Pb2Si (space group #225); GGA-PBEsol; bulk modulus: 47 GPa
2H-silver gallium oxide (space group #194); PET-OMAD-S (machine-learned potential); bulk modulus: 148 GPa; vs experiment: AgGaO2 (delafossite, R-3m): bulk modulus 172 GPa (powder, high-pressure X-ray diffraction)
w-boron nitride, under an applied pressure of 10 GPa; GGA-PBEsol; bulk modulus: 422 GPa; vs experiment: BN (wurtzite, P63mc) at ambient pressure: bulk modulus 400 GPa (300 K)
half-Heusler TiCoAs; GGA-PBEsol; bulk modulus: 181 GPa
ScInN2 (space group #115), +2% (001) biaxial strain; GGA-PBEsol; bulk modulus: 133 GPa
HfNbN2 (space group P-6m2); r²SCAN; bulk modulus: 300 GPa
ZrCu2Zn (space group #225); GGA-PBEsol; bulk modulus: 139 GPa
RbInTe2 (space group #140); GGA-PBEsol; bulk modulus: 18 GPa
pyrite-type platinum diphosphide (space group #205); PET-OMAD-S (machine-learned potential); bulk modulus: 171 GPa
pyrite iron disulfide (space group #205), under an applied pressure of 10 GPa; GGA-PBEsol; bulk modulus: 229 GPa; vs experiment: FeS2 (pyrite, Pa-3) at ambient pressure: bulk modulus 147.4 GPa (isotropic polycrystalline average)
MgZn2Te3 (space group #156); GGA-PBEsol; bulk modulus: 45 GPa
TiWCuAl (space group #216); r²SCAN; bulk modulus: 162 GPa